DFT results

Crystal & Symmetry & Case & Functional & Remark & Result & expt. \\
\hline
aluminum arsenide & - & - & HSEsol & - & calculated largest E$_{g}$ near the Fermi energy 2.037 eV; calculated gap between the highest occupied and lowest unoccupied levels 2.037 eV & band gap = 2.2 eV (0 K) \\
WVSi$_{4}$ (1 0 0) & C2/m, monoclinic & d$_{slab}$ = 11.8 Å & DFT-PBE & - & surface energy 2.29 J/m2 & - \\
SnPdNiAu (11-20) & P3m1, trigonal & d$_{slab}$ = 8.0 Å & WC & - & WF 4.73 eV & - \\
NiK$_{2}$As$_{2}$ (1 0 0) & Cmcm, orthorhombic & d$_{slab}$ = 6.4 Å & DFT (LDA) & - & surface energy 0.31 J/m2 & - \\
CsCl-type ZnLa & Pm-3m, cubic & Li$_\text{Zn}$ center, 1/16 substitution & DFT-r2SCAN & doubtful: it includes the strain energy of another functional's geometry & substitution energy E$_{sub}$ 0.69 eV & - \\
MoOSe & P213 & In substituting for Mo, 25% In & DFT-r2SCAN & - & mean density of states in a window of roughly ±0.4 eV centred on E$_{F}$ 0.629 states/eV per atom & - \\
BN & P-6m2 & - & HSE06@PBE & - & calculated smallest direct gap 5.837 eV & BN (hexagonal (layered), P63/mmc): smallest direct gap = 6.42 eV (film, 300 K, photocurrent excitation spectroscopy) \\
ScBr$_{2}$Cl & Pm, monoclinic & - & DFT-PBEsol & - & V/N 31.1 Å³/atom & - \\
2H-tungsten disulfide & P6$_{3}$/mmc, hexagonal & ultrathin sheet, 1-layer-thick film & vdW-DF-cx & - & electron affinity 3.94 eV & WS2 (R3m): electron affinity = 3.62 eV (film, 1 layer, inverse photoemission with UPS) \\
Sb$_{4}$SSe$_{5}$ & - & neutral V$_\text{Se}$ center (site 1 of 3) in a sheet, 20-atom simulation cell, with respect to the elemental phases & DFT-PBE & doubtful: it includes the strain energy of another functional's geometry & formation energy E$_{f}$ 1.59 eV & - \\
AlInPSb & P3m1, trigonal & neutral V$_\text{Al}$ center, 36-atom simulation cell & DFT-PBEsol & - & mean outward displacement of first-shell atoms from the defect site -0.375 Å; largest atomic shift in the host crystal 0.410 Å & - \\
Al$_{3}$NPSb & Cm, monoclinic & - & DFT-r2SCAN & - & V/N 18.6 Å³/atom & - \\
anatase-type zirconium dioxide (0 0 1) & I4$_{1}$/amd, tetragonal & d$_{slab}$ = 5.3 Å & DFT-PBEsol & - & calculated E$_{g}$ 3.56 eV & bulk ZrO2 (P21/c): band gap = 5.5 eV \\
palladium & - & Ag$_\text{Pd}$ center, 1/27 substitution & DFT-PBE & - & substitution energy E$_{sub}$ -0.04 eV & - \\
ZnCdSe$_{2}$ (11-20) & R3m, rhombohedral & d$_{slab}$ = 6.3 Å & DFT-PBE & - & surface energy 0.29 J/m2 & - \\
SiO2 & I-4 & (110) surface, 6.2 Å film & DFT (LDA) & - & surface energy 1.84 J/m2 & SiO2 (amorphous): mean surface energy = 0.26 J/m² (296 K, total surface energy, anhydrous, heat of solution) \\
bulk Janus 3R-MoSSe & - & ultrathin sheet, 1-layer-thick film & optB86b-vdW & doubtful & electron affinity 3.75 eV & - \\
D022-Ga$_{3}$Ti (1 0 0) & - & d$_{slab}$ = 3.8 Å & DFT-PBEsol & - & mean density of states in a window of roughly ±0.2 eV centred on E$_{F}$ 0.822 states/eV per atom & - \\
AcLa$_{3}$ & Pm-3m, cubic & - & PET-OMat-S (machine-learned potential) & - & V/N 38.9 Å³/atom & - \\
Fe$_{3}$Mn (0 1 0) & Cmmm, orthorhombic & d$_{slab}$ = 4.0 Å & DFT-r2SCAN & doubtful & WF 4.79 eV & - \\
Janus SnSSe & P3m1, trigonal & P$_\text{Se}$ center, biaxial ε$_{∥}$ = +0.75% on (0001), 16.7% P & PBE+D3(BJ) & - & a 3.782 Å; lattice parameter c 5.559 Å; average distance from the dopant site to its 3 nearest neighbors 2.593 Å; relative change in volume per atom -5.194 % & - \\
D019 Co$_{3}$W & - & Cu$_\text{Co}$ center, 1/18 substitution & DFT-PBEsol & - & a 5.058 Å; lattice parameter c 4.053 Å; average distance from the dopant site to its 12 nearest neighbors 2.526 Å; relative change in volume per atom 0.490 % & - \\
Al$_{9}$Sc$_{9}$SN$_{17}$ & P31m, trigonal & - & LAK & - & maximum local spin moment 0.185 μB & - \\
HfGe$_{2}$TiO$_{8}$ & I-4, tetragonal & - & DFT-r2SCAN & - & E$_{form}$ -2.63 eV per atom & - \\